Computed values

Q: What does GGA-PBE give for IrCuAl3 intermetallic (space group P3m1) (-2.4% biaxial strain in the (10-10) plane)?
A: The DOS within ~0.2 eV of EF is 0.206 states/eV per atom, the strain energy per atom is 16.63 meV/atom and the mean in-plane stress σ∥ (positive = tensile) is -7.157 GPa.

Task: estimate the rVV10 result for Ge4S2TeSe (space group Pm).
Answer: E_form -0.28 eV per atom

Task: estimate the GGA-PBEsol result for the cobalt oxide Co3O4 (space group Fd-3m).
Answer: bulk elastic modulus 236 GPa
As measured, it has a bulk modulus of 190.5 GPa (polycrystal, 295 K, resonant ultrasound spectroscopy).

Task: estimate the revPBE result for the strontium lead titanium oxide SrPbTi2O6 (space group P4mm).
Answer: calculated smallest valence-to-conduction band gap at the same k-point 2.156 eV

Q: What does GGA-PBE give for RbAgGeF6 (space group P3m1)?
A: The lattice constant a is 5.770 Å, the lattice constant c is 5.353 Å, the density ρ is 4.088 g/cm^3, the mean nearest-neighbor separation is 2.030 Å, the smallest first-neighbour distance of germanium is 1.831 Å and the maximum first-shell bond length around germanium is 1.845 Å.

Task: estimate the GGA-PBEsol result for hcp Y.
Answer: V/N 31.3 Å³ per atom
In experiments on it, the volume is 33.79 Å³/atom (diffraction).

Task: estimate the DFT-LDA result for ordered Mg0.5Zn0.5F2 (space group Cmmm) (-0.8% uniaxial strain along [010]).
Answer: V/N 10.6 Å³ per atom

Task: estimate the PBE+D3(BJ) result for SnSSe (space group P3m1).
Answer: bulk elastic modulus 35 GPa

Q: What does GGA-PBE give for the indium gallium aluminum antimonide In2GaAl3Sb6 (space group Cm)?
A: The V/N is 32.1 Å³ per atom.

Q: What does PET-MAD-S 1.6 (machine-learned potential) give for AuLi2F3 (space group I4/mmm) (remark: doubtful: it relaxed to a cell whose proportions differ from the given one's by over 8%)?
A: The V/N is 12.6 Å³ per atom.

Q: What does DFT-LDA give for ZrGeO4 (space group I-4m2) (+3% biaxial strain in the (110) plane) (remark: without LO-TO splitting)?
A: The ω_max(Γ) is 729 cm^-1.
As measured, unstrained ZrGeO4 (I41/a) has a highest zone-centre phonon of 802 cm⁻¹ (powder, Raman spectroscopy).

Task: estimate the PET-OMAD-S+D3(BJ) (machine-learned potential) result for ferroelectric LiTaO3 (+2.4% biaxial strain in the (11-20) plane).
Answer: V/N 10.6 Å³ per atom
In experiments on unstrained LiTaO3 (R3c), the volume is 10.57 Å³/atom (293 K, diffraction).

Task: estimate the revPBE result for Co3NiSi8 (space group Cmmm) (+1.5% uniaxial strain along [100]).
Answer: DOS within ~0.4 eV of EF 0.272 states/eV per atom

Task: estimate the GGA-PBE result for the magnesium oxide MgO (space group P63mc).
Answer: minimum optical phonon frequency ω_min at the Γ point (imaginary modes negative) 114.9 cm^-1 and average electronic part of the relative permittivity 3.008
As measured, MgO (NaCl type, Fm-3m) has an electronic permittivity of 3.

Task: estimate the GGA-PBE result for a sheet of In2TeSe.
Answer: minimum optical phonon frequency ω_min at the Γ point (imaginary modes negative) 34.52 cm^-1

Q: What does rev-vdW-DF2 give for PbSe (space group I4/mmm)?
A: The V/N is 29.4 Å³ per atom.
In the lab, PbSe (Fm-3m) shows a volume of 28.45 Å³/atom (120 K, diffraction).

Task: estimate the GGA-PBEsol result for a sheet of ordered W0.5Mo0.5Te2 (-1% biaxial strain in its plane).
Answer: conduction band minimum below the vacuum level 3.63 eV

Task: estimate the r2SCAN+rVV10 result for CdSnGe2O7 (space group C2) (-2.4% biaxial strain in the (001) plane).
Answer: V/N 12.5 Å³ per atom

Q: What does DFT-LDA give for Fe3Co5 intermetallic (space group Pmm2) (+1.6% biaxial strain in the (010) plane) (remark: doubtful)?
A: The DOS within ~0.2 eV of EF is 1.690 states/eV per atom, the spin polarization around the Fermi energy is 21.94 % and the maximum spin magnetic moment on a single atom is 1.586 μB.

Task: estimate the HSE06@PBE result for β-quartz GeO2 (at 4 GPa).
Answer: calculated smallest valence-to-conduction band gap at the same k-point 5.446 eV
When GeO2 (rutile, P42/mnm) at ambient pressure is measured, the band gap is 4.68 eV.

Task: estimate the GGA-PBE result for Ag3In3Au2 (space group Pmm2) (at 4 GPa).
Answer: lattice constant a 4.604 Å, b-axis length 6.456 Å, lattice constant c 5.163 Å, density ρ 11.49 g/cm^3, mean nearest-neighbor separation 2.896 Å and mean first-shell distance at the Au site 2.961 Å

Task: estimate the DFT-LDA result for ordered Ga0.5Al0.5Sb (space group R3m).
Answer: E − E(P-4m2 ordering) -0.806 meV/atom

Task: estimate the GGA-PBEsol result for HfZr3S8 (space group Pm).
Answer: me* 0.31 m_e

Task: estimate the GGA-PBE result for Hf4SSe5Te2 (space group Pm) (remark: doubtful: it includes the strain energy of another functional's geometry).
Answer: E_form -1.06 eV per atom

Q: What does LAK give for Cs2AgScCl6 (space group Fm-3m)?
A: The calculated bandgap is 3.86 eV.

Task: estimate the GGA-PBE result for Ir2Co5Ni intermetallic (space group C2/m) (+1.6% uniaxial strain along [100]).
Answer: net spin moment 1.16 μB per atom

Q: What does optB88-vdW give for 1T-HfSe2 (space group P-3m1) (-3% biaxial strain in the (0001) plane)?
A: The V/N is 24.3 Å³ per atom.

Task: estimate the GFN1-xTB (tight binding) result for a sheet of Ge.
Answer: DOS within ~0.2 eV of EF 0.112 states/eV per atom and average in-plane Young's modulus of the sheet 48.60 N/m

Task: estimate the r²SCAN result for MgVAsO6 (space group Cm) (+0.75% uniaxial strain along [001]).
Answer: lattice constant a 9.505 Å, b-axis length 3.589 Å, lattice constant c 6.627 Å, density ρ 3.718 g/cm^3, mean nearest-neighbor separation 1.734 Å and smallest first-neighbour distance of arsenic 1.652 Å

Q: What does r²SCAN give for B1 LuN (+1.6% biaxial strain in the (001) plane, other dimensions held)?
A: The calculated smallest valence-to-conduction band gap at the same k-point is 0.921 eV.
Measurements on unstrained LuN (Fm-3m) find a smallest direct gap of 1.55 eV (optical absorption edge).

Task: estimate the GGA-PBE result for pyrite-type SnO2 (at 8 GPa) (remark: doubtful).
Answer: calculated bandgap 1.06 eV
As measured, SnO2 (tetragonal) at ambient pressure has a band gap of 3.6 eV (bulk value).

Task: estimate the rev-vdW-DF2 result for the chromium tin telluride CrSnTe3 (space group R-3).
Answer: density ρ 6.239 g/cm^3, mean nearest-neighbor separation 2.769 Å, lattice constant a 7.086 Å, lattice constant c 20.33 Å and average of the 4 shortest interatomic distances from the Sn site 2.809 Å